* Ge3Si in P-6m2, +3% uniaxial strain along [0001]: r2SCAN (remark: without LO-TO splitting) highest Γ-point phonon frequency 395 1/cm
* tetragonal La2NiS4 in I4/mmm, -1% uniaxial strain along [001]: PBE net magnetic moment μ 0.15 Bohr magnetons per atom
* trigonal Bi5SbSe2Te7 in P3m1: rVV10 (remark: doubtful: the gap is so narrow that the bands may be crossed or inverted) calculated lowest direct bandgap 0.075 eV
* hexagonal Al2SeS in P-6m2, on the lattice of Ga2SeS: GW (G₀W₀@PBE) calculated lowest direct bandgap 3.224 eV
* rhombohedral HfZr2Ti2N5 in R3m, +1.6% biaxial strain in the (0001) plane: r2SCAN electronic density of states near the Fermi level (within about 0.2 eV) 0.355 states/eV per atom, total energy per atom referenced to zero strain 8.411 meV per atom, average in-plane normal stress (+ tensile, − compressive) 7.435 GPa
* orthorhombic WAl in Cmme: LDA density of states at the Fermi level 0.587 states/eV per atom, average Fermi velocity 5.004 10⁵ m/s
* orthorhombic YScAl2N4 in Pmm2, -3% biaxial strain in the (001) plane: SevenNet-l3i5 (machine-learned potential) total energy per atom referenced to zero strain 25.37 meV per atom, average in-plane normal stress (+ tensile, − compressive) -12.82 GPa
* trigonal Mg2Cu4S3Te3 in P3m1: PET-OMat-S (machine-learned potential) V/N 23.3 Å3/atom
* α-gallium nitride: HSE06@PBE calculated band gap 2.92 eV [measured: band gap 3.4 eV (bulk)]
* In2GaAlO4 in P-3m1: PBE+D3(BJ) formation energy per atom -1.83 eV per atom
* orthorhombic AlGa2PAs2 in Imm2: PET-OMAD-S (machine-learned potential) elastic Debye temperature θD 350.1 K
* CuAgAl2Se4 in I-4: PBEsol V/N 22.7 Å3/atom
* fluorite hafnia: LDA formation energy per atom -4.00 eV per atom [measured: HfO2 (monoclinic, P21/c): formation enthalpy -1144.7 kJ/mol (298 K)]
* Sn3Ge3N8 in Pm, -3% biaxial strain in the (001) plane, other dimensions held: PBEsol electron effective mass 0.20 mₑ
* cubic Li3Hg in Pm-3m: r²SCAN+rVV10 V/N 17.2 Å3/atom [measured: Li3Hg (Fm-3m): volume 17.65 Å³/atom (diffraction)]
* trigonal K4SbTaO6 in P3, -4.5% uniaxial strain along [0001], other dimensions held: SevenNet-l3i5+D3(BJ) (machine-learned potential) (remark: without LO-TO splitting) highest Γ-point phonon frequency 786 1/cm
* cubic Rb2LuAgI6 in Fm-3m: PET-OMAD-S+D3(BJ) (machine-learned potential) Hill shear modulus 5.56 GPa, VRH-averaged elastic modulus E 15.47 GPa, stiffness matrix element C11 35.96 GPa, stiffness matrix element C12 17.56 GPa, stiffness matrix element C44 3.92 GPa
* tetragonal Zn5Se4Te in I-4m2, -2% biaxial strain in the (100) plane: Stillinger-Weber (force field) total energy per atom referenced to zero strain 7.779 meV per atom, average in-plane normal stress (+ tensile, − compressive) -2.633 GPa
* A-type yttria: RPBE (remark: doubtful: it includes the strain energy of another functional's geometry) formation energy per atom -3.34 eV per atom [measured: Y2O3 (Ia-3): formation enthalpy -1907 kJ/mol (298 K)]
* rhombohedral In2Ga2NAs3 in R3m: r2SCAN density 5.688 g/cm3, mean nearest-neighbour (NN) spacing 2.356 Å, unit cell dimension a 3.961 Å, cell parameter along the c axis 39.17 Å, average nearest-neighbor distance at the 4-coordinate N site 2.305 Å
* tetragonal HfZr3O8 in P-4m2: HSE06+D3(BJ)-ATM calculated lowest direct bandgap 5.755 eV
* FeNiB2 in Pmn21, +1.2% biaxial strain in the (001) plane: PET-MAD-S 1.6 (machine-learned potential) total energy per atom referenced to zero strain 3.168 meV per atom, average in-plane normal stress (+ tensile, − compressive) 5.446 GPa
* cubic Fe4Co3Ni in Im-3m: EAM (force field) Hill shear modulus 61.40 GPa, VRH-averaged elastic modulus E 164.7 GPa, stiffness matrix element C11 199.8 GPa, stiffness matrix element C12 158.8 GPa, stiffness matrix element C44 122.7 GPa
* MnCoNi2 in Pmm2: LAK (remark: doubtful: it includes the strain energy of another functional's geometry) formation energy per atom -0.03 eV per atom
* trigonal Hf2TiO6 in P-3m1: PBEsol calculated band gap 1.87 eV
* monoclinic LiCoGe2O6 in C2/c: PBE+U net magnetic moment μ 0.00 Bohr magnetons per atom
* RbLaS2 in R-3m, -1.6% uniaxial strain along [0001]: PBEsol (remark: without LO-TO splitting) highest Γ-point phonon frequency 239 1/cm
* monoclinic Ta2O5 (tantala) in Cm: LDA electron effective mass 2.43 mₑ
* monoclinic TiVO4 in Pc, +1% uniaxial strain along [001]: PBE longest V bond length in the first coordination shell 2.046 Å, average strain perpendicular to the loading direction -0.346 %
* BAl2N3 in P3m1, at 9 GPa: WC V/N 8.7 Å3/atom
* monoclinic Ge2Si5C5 in Cm, at 8 GPa: r2SCAN (remark: doubtful: the cells may differ in a second way, such as a distortion that only some of them made, so their differences needn't come from the stated change) volumetric change -10.85 %
* rhombohedral MgZnSe2 in R-3m: PBE (remark: doubtful) hole effective mass (harmonic mean over directions) 0.597 mₑ